DFT results

rhombohedral TmLuO3 (R-3, No. 148) by HSE06+D3 -> formation energy -3.79 eV per atom
monoclinic ScSbS3 (P2_1/m, No. 11) by r2SCAN+rVV10 -> formation energy -1.21 eV per atom
triclinic Lu7BiMo4O24 (P1, No. 1) by r2SCAN+U -> formation energy -2.96 eV per atom
La2HgO4 (P-3m1) by r²SCAN -> formation energy -2.82 eV per atom
triclinic HgIn2O2IBr2 (P-1, No. 2) by r2SCAN+rVV10 -> formation energy -1.16 eV per atom
monoclinic Pd4CuH2 (C2/m, No. 12) by r²SCAN -> formation energy -0.06 eV per atom
tetragonal Co4Ni3Pt (P4/mmm, No. 123) by r²SCAN -> formation energy -0.04 eV per atom
L12 YIn3 by r²SCAN -> formation energy -0.53 eV per atom
SrTa2V2O11 (Cc) by r²SCAN -> formation energy -2.97 eV per atom
orthorhombic Sr2LaSi5 (Cmcm, No. 63) by r2SCAN+rVV10 -> formation energy -0.51 eV per atom
Tl5VO5 (I-4) by r2SCAN+rVV10 -> formation energy -1.32 eV per atom
tetragonal Ag2GaBO4 (I-4, No. 82) by r²SCAN -> formation energy -1.48 eV per atom
BeGaHfN3 (Cc) by r²SCAN -> formation energy -1.15 eV per atom
monoclinic Ni3CuP8 (C2/m, No. 12) by r²SCAN -> formation energy -0.29 eV per atom
tetragonal La4NdRu4As2P2O6 (I4/mmm, No. 139) by r²SCAN -> formation energy -2.36 eV per atom
orthorhombic KBiTi2O6 (Pma2, No. 28) by r²SCAN -> formation energy -2.67 eV per atom
triclinic C12H9BNF5 (P1, No. 1) by r2SCAN+rVV10 -> formation energy -0.34 eV per atom
tetragonal FeAlN2 (P-4m2, No. 115) by r²SCAN -> formation energy -0.85 eV per atom
Mg3Al4N6 (P-3m1) by r²SCAN -> formation energy -1.17 eV per atom
hexagonal Y3Zn2Al2Si4 (P6_3/mmc, No. 194) by r²SCAN -> formation energy -0.60 eV per atom
ScS (P-6m2) by r²SCAN -> formation energy -2.07 eV per atom; vs measured: ScS (Fm-3m): formation enthalpy -413 kJ/mol (powder, 298 K, mass-loss Knudsen effusion)
monoclinic CsAuP (C2/m, No. 12) by r²SCAN -> formation energy -0.56 eV per atom
tetragonal KNbO2F (P4/mmm, No. 123) by r²SCAN -> formation energy -2.76 eV per atom
orthorhombic CdSiAs2 (Pmc2_1, No. 26) by HSEsol -> formation energy -0.14 eV per atom; vs measured: CdSiAs2 (I-42d): formation enthalpy -74.5 kJ/mol